First-principles data

[DFT (PBEsol)] rhombohedral TiV3C3 (R3m), (0001) biaxial strain, ε = -1.5%: V/N = 10 A^3/atom
[PBEsol+D3(BJ)] rhombohedral BaSrSbCl (R3m): V/N = 33 A^3/atom
[DFT (PBEsol)] tetragonal BaCu2S2 (I4/mmm): V/N = 19 A^3/atom [experiment: BaCu2S2 (Pnma): volume 19.67 Å³/atom (diffraction)]
[GFN1-xTB (tight binding)] tetragonal ordered Mo0.125W0.875 (P4/mmm): V/N = 17 A^3/atom